Computed values

According to PBEsol, tetragonal tin selenide [#139] has an atomic volume of 27.8 Å3/atom. Measurements on SnSe (Fm-3m) find a volume of 27.27 Å³/atom (diffraction).
At the PBEsol level, orthorhombic calcium magnesium cobalt sulfide Ca2MgCoS4 [#25] shows an atomic volume of 19.4 Å3/atom.
At the PET-OMat-S+D3(BJ) (machine-learned potential) level, monoclinic Bi4 Se1 Te5 [#10] shows an atomic volume of 32.8 Å3/atom.
According to PBEsol, monoclinic Cu8Sn3 intermetallic [#12] has an atomic volume of 14.2 Å3/atom.
At the PET-MAD-S 1.6 (machine-learned potential) level, orthorhombic zirconium sulfide Zr3S [#63] shows an atomic volume of 19.7 Å3/atom.
According to MACE-MPA-0 (machine-learned potential), Cr3N2 [R-3c] has an atomic volume of 9.0 Å3/atom.
According to HSE06, monoclinic IrCo3Ni intermetallic [#8] has an atomic volume of 12.6 Å3/atom.
At the PBEsol level, orthorhombic zirconium niobium nitride Zr3NbN3 [#63] shows an atomic volume of 13.0 Å3/atom.
At the WC level, MgZn2SSe2 [Cm] shows an atomic volume of 23.1 Å3/atom.
At the r2SCAN+D4 level, In2GaTe2Se [I4mm] shows an atomic volume of 26.7 Å3/atom.
According to PET-OMat-S (machine-learned potential), monoclinic Cd2 Cu1 Ga1 S1 Te3 [#8] has an atomic volume of 29.4 Å3/atom.
According to PET-MAD-S 1.6 (machine-learned potential), hexagonal scandium palladium silicide ScPdSi [#187] has an atomic volume of 16.6 Å3/atom.
At the r²SCAN level, trigonal N1 O2 Zr8 [#164] shows an atomic volume of 18.6 Å3/atom.
At the HSE06 level, monoclinic Al1 Ga3 Hg2 Se4 Te4 [#5] shows an atomic volume of 29.6 Å3/atom.
At the HSE06+D3 level, monoclinic Se5 Te1 W3 [#8] shows an atomic volume of 21.2 Å3/atom.
At the r2SCAN+D3(BJ)-ATM level, CdSc2In [C2/m] shows an atomic volume of 21.8 Å3/atom.
At the MEAM (force field) level, orthorhombic TiPt5 intermetallic [#65] shows an atomic volume of 15.2 Å3/atom.
At the SevenNet-l3i5 (machine-learned potential) level, rhombohedral rubidium indium sulfide RbInS2 [#166] shows an atomic volume of 26.0 Å3/atom. When RbInS2 (C2/c) is measured, the volume is 29.33 Å³/atom (diffraction).
At the r²SCAN level, PdPtNi6B4 [Amm2] shows an atomic volume of 9.5 Å3/atom.
At the PBEsol level, hexagonal MoZn3 intermetallic [#194] shows an atomic volume of 13.8 Å3/atom.
At the PBEsol level, tetragonal strontium molybdate [#141] shows an atomic volume of 16.5 Å3/atom. As measured, SrMoO4 (I41/a) has a volume of 14.55 Å³/atom (diffraction).
At the r2SCAN+rVV10 level, cubic LiTaCoAl intermetallic [#216] shows an atomic volume of 12.8 Å3/atom.
According to MACE-MPA-0 (machine-learned potential), rhombohedral Sr12Ag3Pt intermetallic [#148] has an atomic volume of 46.0 Å3/atom.
At the PBEsol level, tetragonal calcium lanthanum nitride CaLa4N4 [#87] shows an atomic volume of 19.7 Å3/atom.
According to r²SCAN, orthorhombic LaYPt4Ni6 intermetallic [#71] has an atomic volume of 15.8 Å3/atom.
At the PET-OMat-S (machine-learned potential) level, hexagonal beryllium nitride shows an atomic volume of 6.9 Å3/atom. When Be3N2 (Ia-3) is measured, the volume is 6.75 Å³/atom (diffraction).
According to PBEsol, triclinic Ag4 In4 S5 Se3 [#1] has an atomic volume of 25.1 Å3/atom.
At the SevenNet-0 (machine-learned potential) level, Pd2Au2Al [I4/mmm] shows an atomic volume of 16.1 Å3/atom.
At the r²SCAN level, hexagonal Mg6PtGa2 intermetallic [#189] shows an atomic volume of 19.2 Å3/atom.
At the PBEsol level, monoclinic Pb5 S3 Sn1 Te3 [#8] shows an atomic volume of 29.3 Å3/atom.
At the SevenNet-l3i5 (machine-learned potential) level, CaZnAl [Imm2] shows an atomic volume of 22.0 Å3/atom.
According to r²SCAN, triclinic As1 Ge1 Sb1 Sr2 [#2] has an atomic volume of 32.1 Å3/atom.